Simulation summary

Q: What does SevenNet-l3i5 (machine-learned potential) give for HfZrN2 in C2/m?
A: The energy relative to the C2/m order is -3.647 meV/atom.

Q: What does PBE0 give for GeO6Si2 in No. 21 (-0.5% strain applied along the [001] axis)?
A: The computed smallest direct gap is 7.479 eV.

Q: What does PBEsol give for an ultrathin sheet of germanium(II) selenide (GeSe) (strained +1.5% along both in-plane axes)?
A: The mean distance to the nearest neighbour is 2.502 Å, the height between the outermost atoms is 2.616 Å, the shortest distance from Se to its first shell of neighbours is 2.502 Å and the longest distance from Se to its first shell of neighbours is 2.675 Å.

Q: What does r²SCAN give for NiWZr in No. 74 (ferromagnetic order)?
A: The net magnetic moment is 0.2 μB/atom.

In experiments on GeO2 (rutile, P42/mnm) at ambient pressure, the band gap is 4.6 eV.
Task: estimate the GW (G₀W₀@LDA) result for rutile GeO2 in P42/mnm (at 5 GPa).
Answer: computed band gap 4.0 eV

Q: What does rev-vdW-DF2 give for ordered ZrS1.5Te0.5 in No. 31?
A: The volume is 25 Å³/atom.

Task: estimate the PBE+D3(BJ) result for ordered Ge1.5Si1.5N4 in No. 6.
Answer: mean electron effective mass 0.36 m_e

Measurements on Pt (Fm-3m) find a C44 of 77 GPa (extrapolated to 0 K).
Q: What does PBEsol give for fcc platinum?
A: The elastic constant C44 is 79.91 GPa.

Q: What does PET-MAD-S 1.6 (machine-learned potential) give for Ge4Li9 in No. 194?
A: The shear modulus (Hill average) is 26.79 GPa, the Young's modulus (Hill average) is 62.82 GPa, the elastic constant C11 is 69.88 GPa, the elastic constant C12 is 24.70 GPa, the elastic constant C13 is -3.09 GPa and the elastic constant C33 is 111.3 GPa.

Q: What does Tersoff (force field) give for Ge3Si in P-6m2 (remark: without LO-TO splitting)?
A: The highest zone-center phonon frequency is 429 cm-1.

Q: What does PBE give for Ba2O6TiZr in No. 225?
A: The density is 6.006 g/cm³, the mean distance to the nearest neighbour is 2.202 Å, the lattice constant a is 8.261 Å and the shortest distance from Ti to another atom is 2.008 Å.

Task: estimate the PBEsol result for Mo4NbP6Ta in No. 8 ((100) in-plane biaxial strain of -3%) (remark: doubtful: the average over energy may be far from the value at the Fermi level itself, and can even change the other way).
Answer: density of states within about 0.4 eV of the Fermi level 0.421 states/eV per atom

Q: What does PBEsol give for Ga2NP in No. 160 (-1.6% strain applied along the [0001] axis)?
A: The density of states within about 0.2 eV of the Fermi level is 0.070 states/eV per atom, the energy relative to the unstrained cell is 2.818 meV/atom and the uniaxial stress, positive in tension is -3.632 GPa.

Task: estimate the r²SCAN result for La5AgPb3 in P63/mcm (+0.8% biaxial strain in the (10-10) plane).
Answer: density of states within about 0.4 eV of the Fermi level 0.857 states/eV per atom, energy relative to the unstrained cell 0.905 meV/atom and mean in-plane stress, positive in tension 0.580 GPa

Q: What does r²SCAN give for PtSi4Ta3 in No. 6 ((001) in-plane biaxial strain of +2%)?
A: The volume is 15 Å³/atom.

Q: What does bond-order (force field) give for ordered Cd0.2Zn0.8Te in No. 119 (P = 2 GPa)?
A: The volume is 28 Å³/atom.

Q: What does HSE06 give for LuO7ScSi2 in No. 5 (P = 4 GPa) (remark: doubtful: the k-points may have missed a band edge, or a crossing of bands)?
A: The computed band gap is 6.8 eV.

Task: estimate the PBEsol result for CaSc2HfO6 in P4/mmm.
Answer: volume 12 Å³/atom

Task: estimate the optB86b-vdW result for NiCu2Al in P2/m (-1% biaxial strain in the (001) plane).
Answer: computed band gap 0.0 eV

Q: What does PET-MAD-S 1.6 (machine-learned potential) give for As8B5In3 in No. 6?
A: The lowest optical phonon at the zone centre (negative if imaginary) is 46.32 cm⁻¹.

Q: What does PBEsol give for Ge4Si2Ti2W in No. 5 (+0.8% strain applied along the [010] axis)?
A: The density of states within about 0.2 eV of the Fermi level is 0.304 states/eV per atom, the energy relative to the unstrained cell is 0.802 meV/atom and the uniaxial stress, positive in tension is 2.291 GPa.

Q: What does PBEsol give for As2In3P in No. 21?
A: The energy relative to the I-4m2 order is -0.448 meV/atom.

Task: estimate the RPBE result for Ca2LaRuO6 in R-3 (remark: not the ground state).
Answer: volume 15 Å³/atom

Task: estimate the PBEsol result for AlB2-type hafnium diboride in No. 191 (P = 8 GPa) (remark: without LO-TO splitting).
Answer: highest zone-center phonon frequency 854 cm-1

Q: What does MACE-MPA-0 (machine-learned potential) give for Ag5CuSn2 in Pmm2 (-1.5% uniaxial strain along [100])?
A: The energy relative to the unstrained cell is 0.710 meV/atom and the uniaxial stress, positive in tension is -0.833 GPa.

Q: What does PET-OMat-S (machine-learned potential) give for ZrTi2N3 in C2/m (C2/m order)?
A: The shear modulus (Hill average) is 135.0 GPa, the Young's modulus (Hill average) is 342.6 GPa, the highest zone-centre vibration of the computed cell is 574.4 cm⁻¹, the energy relative to the Immm order is -2.452 meV/atom, the Poisson's ratio (Hill average) is 0.269 and the longitudinal speed of sound in a polycrystal is 8.415 km/s.

When FePd3 (Pm-3m) is measured, the saturation moment per atom is 1.09 μB (experimental moment per formula unit).
Task: estimate the PBEsol result for L12 FePd3.
Answer: net magnetic moment 1.1 μB/atom

Q: What does PBE give for NbO8TiV2 in No. 35?
A: The lattice constant a is 6.565 Å, the lattice constant b is 6.615 Å, the lattice constant c is 5.932 Å, the density is 4.778 g/cm³ and the mean distance to the nearest neighbour is 1.920 Å.

Task: estimate the r²SCAN+rVV10 result for niobium disilicide (NbSi2) in No. 191.
Answer: density of states within about 0.2 eV of the Fermi level 0.486 states/eV per atom

Q: What does PBEsol give for Sn3C2Ge in P3m1?
A: The volume is 19 Å³/atom.

Task: estimate the optB88-vdW result for Cd3S5SeZn3 in No. 8.
Answer: computed band gap 1.5 eV

When unstrained CdIn2O4 (spinel, Fd-3m) is measured, the density is 6.92 g/cm³ (powder).
Task: estimate the PBE result for spinel CdIn2O4 in Fd-3m (-3% biaxial strain in the (110) plane).
Answer: density 6.877 g/cm³, mean distance to the nearest neighbour 2.184 Å, shortest distance from In to its first shell of neighbours 2.179 Å, longest distance from In to its first shell of neighbours 2.214 Å and strain normal to the (110) plane 3.028 %